Task: estimate the vdW-DF-C09 result for a (100) film of TiIrO4 (about 10 Å thick ({110} on the underlying tetragonal axes), with Se for the outermost O).
Answer: work function 5.93 eV

Task: estimate the WC result for the (001) surface of B20 CoSi [P213] (11.0 Å film).
Answer: work function 4.42 eV
Experiment gives CoSi (P213) a work function of 4.87 eV (polycrystal).

Q: What does WC give for anosovite-type tantalum(V) nitride (001) (film 10.2 angstroms in thickness)?
A: The surface energy is 1.94 J/m2.

Q: What does DFT-LDA give for GeSb₂Se₄ [R3m]?
A: The formation energy is -0.26 eV/atom.

Task: estimate the GGA-PBEsol result for neutral Sn on the Si site (next to 2 C) in SnSi₃CGe₃ [Pmm2] (supercell of 32 atoms).
Answer: density of states within about 0.4 eV of the Fermi level 0.198 states/eV per atom

Task: estimate the GGA-PBEsol result for ZrSiO4 [I-4m2].
Answer: mean electronic relative permittivity 2.317
In the lab, ZrSiO4 (phase not stated) shows an electronic permittivity of 3.8 (from refractive index squared).

Q: What does GGA-PBE give for a (101̄0)-oriented film of zinc sulfide (ZnS) (thickness of about 13 Å, with substitution of the outermost S by Te)?
A: The ionization potential is 4.44 eV.

Q: What does r2SCAN+rVV10 give for an atomically thin sheet of monoclinic arsenic triselenide [P2₁/c] (1-layer slab)?
A: The electron affinity is 3.64 eV.

Task: estimate the GGA-PBE result for YAl₅N₆ [C2/m].
Answer: density 4.448 g/cm³, mean distance to the nearest neighbour 2.047 Å, lattice constant a 15.59 Å, lattice constant b 3.000 Å, lattice constant c 5.212 Å and β of the conventional cell 109.5 °

Task: estimate the r2SCAN meta-GGA result for rock salt lead selenide (001) (film 12.4 angstroms in thickness).
Answer: mean distance to the nearest neighbour 2.852 Å, distance between the film's outermost nuclei 9.111 Å and shortest distance between two atoms 2.842 Å

Q: What does GGA-PBE give for KMgAs [Pmmn] (under -3% of biaxial strain in the (100) plane (on the ordered crystal's own axes))?
A: The lattice constant a is 4.440 Å, the lattice constant b is 4.626 Å and the lattice constant c is 7.632 Å.

Q: What does GGA-PBEsol give for the (0001) surface of alpha-Ga2O3 [R-3c] (9.0 Å film)?
A: The surface energy is 1.12 J/m2.

Task: estimate the HSE06@PBE result for a (100) slab of hafnium oxide (HfO₂) [P4₂/nmc] (film 5.3 angstroms in thickness).
Answer: ionization potential 5.80 eV

Q: What does HSE06@PBE give for a neutral H vacancy (site 1 of 2) in a sheet of CaH4CdO4 (20-atom cell) (remark: doubtful)?
A: The ionization potential is 6.14 eV.

Q: What does GGA-PBEsol give for neutral Si on the C site in silicon carbide (SiC) [P6₃/mmc] (supercell of 36 atoms)?
A: The mean outward shift of the defect site's first shell of neighbours is 0.176 Å and the largest shift of a host atom is 0.185 Å.

Task: estimate the SevenNet-0 (machine-learned potential) result for the neutral Hf vacancy (site 1 of 2) in Al₄Hf₃C₆ [R3̄m] (52-site supercell, all Δμ = 0 relative to the elemental phases).
Answer: formation energy 7.25 eV

Task: estimate the PBE+D3(BJ) result for the neutral Se self-interstitial in Ga₂TeSe [P6̄m2] (supercell of 32 atoms).
Answer: largest shift of a host atom 2.038 Å

Task: estimate the GGA-PBE result for Bi₃SbSe₃Te₃ (010) [Cm] (film 6.3 angstroms in thickness).
Answer: work function 4.65 eV

Q: What does DFT-LDA give for Ga₂AlP₃ [P3m1]?
A: The volume is 19.8 Å³/atom.

Task: estimate the PET-MAD-S 1.6 (machine-learned potential) result for GaAlPSb (112̄0) [R3m] (film 8.2 angstroms in thickness).
Answer: surface energy 0.65 J/m2

Task: estimate the WC result for an atomically thin sheet of Nb₃SnSe₂S₆ (remark: doubtful: it includes the strain energy of another functional's geometry).
Answer: energy of mixing from Nb3SnS8 and Nb3SnSe8 as such sheets -6.197 meV/atom

Q: What does rev-vdW-DF2 give for an atomically thin sheet of 1T-titanium diselenide (1-layer slab)?
A: The formation energy is -1.07 eV/atom.

Task: estimate the HSE06@PBE result for WSSe [P-3m1].
Answer: theoretical smallest direct gap 2.238 eV
Experiment gives WSSe (alloy, P63/mmc) an optical gap of 1.77 eV (1 layer, micro-photoluminescence peak).

Q: What does GGA-PBE give for the (100) surface of TiVGeSi3 [C2] (4.2 Å film)?
A: The work function is 4.48 eV.

Q: What does GGA-PBEsol give for neutral Sr on the Ba site (site 1 of 2) in Ba₂SrTi₃O₉ [Amm2] (supercell of 30 atoms)?
A: The mean outward shift of the defect site's first shell of neighbours is -0.024 Å and the largest shift of a host atom is 0.047 Å.

Task: estimate the GGA-PBE result for Ga2PSb [P3m1].
Answer: lattice constant a 4.131 Å and lattice constant c 6.835 Å

Task: estimate the optB88-vdW result for an atomically thin sheet of W₂SSe₃ [C2/m] (2-layer).
Answer: electron effective mass 0.45 m_e

Q: What does GGA-PBE give for PdTeSe (112̄0) [P3m1] (film 3.9 angstroms in thickness)?
A: The ionization potential is 4.26 eV.

Q: What does DFT-LDA give for 2H-zinc selenide (101̄0) (film 6.9 angstroms in thickness)?
A: The ionization potential is 5.68 eV.
In the lab, ZnSe (phase not stated) shows an ionisation energy of 6.82 eV (photothreshold).

Q: What does DFT-LDA give for the (11-20) surface of HfSiC2 [R3m] (9.9 Å film) (remark: doubtful: it includes the strain energy of another functional's geometry)?
A: The surface energy is 1.71 J/m2.

Task: estimate the SevenNet-0 (machine-learned potential) result for CdZnSnGeO₆ [R3].
Answer: volume 12.7 Å³/atom

Q: What does r2SCAN+rVV10 give for TaNbRu₂ [P4/mmm] (remark: doubtful: it includes the strain energy of another functional's geometry)?
A: The formation energy is -0.31 eV/atom.